First-principles data

compound  space group  system  experiment  method  remark  calculated bandgap energy [eV]
AsCaIMg  Pmm2  +3% biaxial strain in the (001) plane  -  mBJ  -  2.0
I3La5Si5  C2/m  -  -  r2SCAN  -  0.0
BaF7HSr3  Amm2  -  -  HSE06@PBE  -  6.0
C3Si  P-6m2  -  -  PBE+D3(BJ)+SOC  -  0.0
MoTe2  -  sheet  -  GLLB-SC  -  1.5
β-ClCu  -  -  ClCu (F-43m): band gap 3.4 eV  GW (G0W0 from LDA)  -  1.6
GeN2Zn  R3m  on the lattice of ZnSiN2  unstrained GeN2Zn (orthorhombic, Pna21): band gap 3.3 eV (direct)  PBE+D3(BJ)  -  0.0
Se4SnTi  Imma  -  -  revPBE  -  0.0
A7 Sb  -  -2% biaxial strain in the (10-10) plane  unstrained Sb (amorphous): band gap 0.1 eV  vdW-DF-C09  -  0.0
MoS5SeW2  -  nanosheet  -  PBEsol  -  1.7
hexagonal BN  -  +1% biaxial strain in the (0001) plane  unstrained BN (hexagonal, P63/mmc): band gap 6.5 eV (approximate value)  GW (G0W0 from PBE)  -  5.0
GaIn2P3  Imm2  +6.75% shear strain between [010] and [001]  -  LDA  -  0.5
Li2NbO6Ta  R3  R3 order with 77% unlike pairs  -  PBEsol  -  3.0
IrMoO4  -  nanosheet  -  PBEsol  -  0.0
MoNbSe6V2  R3  -  -  r2SCAN  doubtful  0.0
AuH2KO2  Pm  on the lattice of KAgH2O2  -  HSE06  -  1.4
W6PtAl  P-4m2  -  -  PBEsol  -  0.0
B2NSb  P3m1  +2% biaxial strain in the (0001) plane, other dimensions held  -  r2SCAN  -  0.0
Pb2HfTiO6  P4/mmm  -  -  rSCAN  -  2.0
NbTa2C2Si  P-3m1  -  -  PBE  -  0.0
PtReSb  F-43m  on the lattice of MnPtSb  -  PBEsol  -  0.0
Ag3CoCu2Sn6  P-3m1  -  -  PW91  -  0.0
Cl12InK4Ta  R-3m  -  -  HSE06@PBE  -  3.3
AlO3Sc  R3  R3 order with 50% unlike pairs  -  HSEsol  -  6.2